crystal & space group & system & method & remark & result & expt. \\
\hline
paramontroseite vanadium dioxide & - & +2% biaxial strain parallel to (001) & MACE-MPA-0 (machine-learned potential) & doubtful: it relaxed to a cell whose proportions differ from the given one's by over 8% & minimum optical phonon frequency ω_min at the Γ point (imaginary modes negative) 68.90 cm^-1 & - \\
ScZrIn & I4mm & - & r2SCAN & - & volume per atom 23.0 Å³ per atom & - \\
ZrNb2ReS8 & P3m1, #156 & -1.6% biaxial strain parallel to (0001) & rVV10 & - & volume per atom 19.8 Å³ per atom & - \\
La4SiGeS2 & I-4m2, #119 & - & PBEsol & - & bulk elastic modulus 70 GPa & - \\
Ti3S & R-3c, #167 & - & HSE06 & - & minimum optical phonon frequency ω_min at the Γ point (imaginary modes negative) -38.78 cm^-1 & - \\
TiNiGa & I4mm, #107 & - & PBEsol+DMFT & - & calculated band gap Eg 0.00 eV & - \\
Rb2NaAuO & P4/mmm, #123 & - & SOGGA11 & - & G_VRH 6.63 GPa; isotropic Young's modulus in the Voigt–Reuss–Hill (VRH) scheme 16.09 GPa; elastic stiffness constant C11 12.93 GPa; elastic stiffness constant C12 5.35 GPa; elastic stiffness constant C13 5.66 GPa & - \\
PdIn3 & Cmcm, #63 & - & PET-OMat-S (machine-learned potential) & - & bulk elastic modulus 40 GPa & - \\
TiSnO4 & I-4m2, #119 & - & CAM-B3LYP & - & calculated band gap Eg 7.01 eV & - \\
CaRh2O6 & P-31m, #162 & - & MS1 & - & calculated band gap Eg 0.00 eV & - \\
Rh3Si & P4/mmm & - & r²SCAN+SOC & - & near-Fermi-level density of states (DOS, window half-width ≈ 0.2 eV) 0.777 states/eV per atom; maximum site-projected spin moment 1.027 μB; largest orbital moment magnitude on any atom 0.088 μB & - \\
Y2S2Se & Immm, #71 & - & HSEsol & - & calculated smallest direct gap 3.085 eV & - \\
TiIrCoAl & F-43m, #216 & lattice fixed to that of HfIrCoAl & TPSS & - & near-Fermi-level density of states (DOS, window half-width ≈ 0.2 eV) 0.338 states/eV per atom; mean magnitude of the group velocity on the Fermi surface 3.769 10⁵ m/s; degree of spin polarisation around EF 99.24 %; maximum site-projected spin moment 1.141 μB & - \\
CaCl2 & P-3m1 & - & rev-vdW-DF2 & - & volume per atom 27.7 Å³ per atom & CaCl2 (Pnnm): volume 28.09 Å³/atom (diffraction) \\
Ca2AuP & R3m, #160 & - & PBEsol & doubtful: the gap is so narrow that the bands may be inverted & harmonic average of the effective mass of holes over crystal directions 0.572 m_0 & - \\
CoPS & Pmn21 & -2% uniaxial strain along [100] & MS-PBEl & - & strain energy Es 4.431 meV per atom; σ_uniaxial (tensile > 0) -5.118 GPa & - \\
BAlIn2N3P & Amm2 & - & r²SCAN+rVV10 & - & formation enthalpy -0.43 eV per atom & - \\
CsRbKBi & F-43m & - & TASK & doubtful & harmonic average of the effective mass of holes over crystal directions 1.123 m_0 & - \\
Sn3Pb2SeTe4 & C2/m, #12 & - & r2SCAN & - & volume per atom 32.2 Å³ per atom & - \\
Rh2Cu3 & I4/mmm, #139 & at p = 4 GPa & optB88-vdW & - & near-Fermi-level density of states (DOS, window half-width ≈ 0.2 eV) 1.298 states/eV per atom; degree of spin polarisation around EF -11.30 %; maximum site-projected spin moment 0.267 μB & - \\
lithium scandate & I-42d, #122 & - & MACE-MPA-0 (machine-learned potential) & - & elastic stiffness constant C44 40.33 GPa; Hill-averaged Poisson ratio 0.310 & - \\
SrYAlGa3 & R3m, #160 & - & r²SCAN+D3(BJ) & - & formation enthalpy -0.51 eV per atom & - \\
cubic BAs & F-43m & +2% biaxial strain in the (110) plane, other dimensions held & GLLB-SC & - & calculated smallest direct gap 3.510 eV & unstrained BAs (F-43m): smallest direct gap 4.12 eV (298 K, ellipsometry) \\
Ti2CuGe & P4/mmm, #123 & - & HSE06 & - & near-Fermi-level density of states (DOS, window half-width ≈ 0.2 eV) 0.679 states/eV per atom; mean magnitude of the group velocity on the Fermi surface 3.425 10⁵ m/s & - \\